DFT results

trigonal ZnSnSe2 (P3m1) by r2SCAN+rVV10 -> cell volume per atom 25.7 A^3/atom
trigonal Ni3ZrO5 (P3) by r2SCAN+U -> cell volume per atom 10.5 A^3/atom
rhombohedral ZrIBr (R3m) by r2SCAN+D4 -> cell volume per atom 28.4 A^3/atom
trigonal ZrCo2Ag (P3) by r2SCAN -> cell volume per atom 14.8 A^3/atom
VMoO5 (P4/n) by r2SCAN -> cell volume per atom 13.4 A^3/atom; vs measured: volume 13.30 Å³/atom (diffraction)
tetragonal WFe3Co8Ga4 (P4/mmm) by r2SCAN -> cell volume per atom 11.8 A^3/atom
orthorhombic La2Pd2S5 (Cmcm) by r2SCAN+rVV10 -> cell volume per atom 22.2 A^3/atom
orthorhombic NO2 (Pnma) by rev-vdW-DF2 -> cell volume per atom 12.5 A^3/atom; vs measured: NO2 (P21/c): volume 13.54 Å³/atom (228 K, diffraction)
trigonal Ni3Fe2TeO9 (P3c1) by r2SCAN+U -> cell volume per atom 10.4 A^3/atom
YAu4P2F (Cmmm) by r2SCAN+rVV10 -> cell volume per atom 19.2 A^3/atom
tetragonal ordered Mg1.5Cd0.5Pb (P-4m2) by r2SCAN -> cell volume per atom 26.9 A^3/atom
monoclinic AlGeBi (Pm) by r2SCAN+rVV10 -> cell volume per atom 25.2 A^3/atom
orthorhombic HfRu5Cu2 (Pma2) by r2SCAN -> cell volume per atom 13.9 A^3/atom
trigonal Mg3AsP (P3m1) by r2SCAN+rVV10 -> cell volume per atom 20.1 A^3/atom
trigonal Ti3NbP5 (P-3m1) by r2SCAN+rVV10 -> cell volume per atom 15.6 A^3/atom
orthorhombic AgCu2PO4 (Cmcm) by r2SCAN+rVV10 -> cell volume per atom 11.3 A^3/atom
hexagonal Cr3Fe3Ga2B (P-62m) by r2SCAN -> cell volume per atom 12.0 A^3/atom
triclinic Sr4O2(SO4)S (P1) by r2SCAN -> cell volume per atom 17.6 A^3/atom
monoclinic BiCr2O5 (P2_1/c) by r2SCAN -> cell volume per atom 11.7 A^3/atom
SrCdInSb2 (R-3m) by r2SCAN+rVV10 -> cell volume per atom 31.9 A^3/atom
monoclinic NdZr3Ta2 (Pm), NM calculation by r2SCAN -> cell volume per atom 23.5 A^3/atom
hexagonal Re5Os4B (P-6m2), NM calculation by r2SCAN -> cell volume per atom 13.6 A^3/atom
HgGaTeI3 (P1) by r2SCAN+rVV10 -> cell volume per atom 38.9 A^3/atom
tetragonal Pd4Hg4CdTe (P-4m2) by r2SCAN+rVV10 -> cell volume per atom 20.0 A^3/atom